Compound  Symmetry  Theory  Calculated band gap [eV]  measured
hexagonal Al$_3$Ti$_4$  P6/mmm  r2SCAN  0.00  -
cubic perovskite SnTiO$_3$  -  HSE06  2.02  SnTiO3 (R-3): band gap 1.82 eV (powder, diffuse reflectance)
monoclinic Be$_2$CaF$_6$  P2  HSE06  10.07  -
2H-WSe2  P63/mmc  r²SCAN+rVV10  1.12  band gap 1.3 eV (2H, time-resolved ARPES)
monoclinic Au$_2$CuKS$_2$  P2/c  HSE06  2.06  -
monoclinic YBr  P2$_1$/m  r²SCAN+rVV10  0.00  -
tetragonal Li$_5$OCl$_3$  P4/mmm  HSE06  6.71  -
tetragonal LuBa$_2$O$_3$Br  P4/nmm  r2SCAN  3.65  -
monoclinic ordered Ba$_{0.5}$Ca$_{0.5}$SiO$_3$  C2/c  HSE06  6.67  -
orthorhombic BeNiZr  Pnma  r2SCAN  0.00  -
cubic CoAsS  P2$_1$3  HSE06  1.76  CoAsS (cobaltite, Pca21): band gap 0.75 eV (298 K)
trigonal LuNaCs$_2$Cl$_6$  P-3m1  HSE06  6.73  -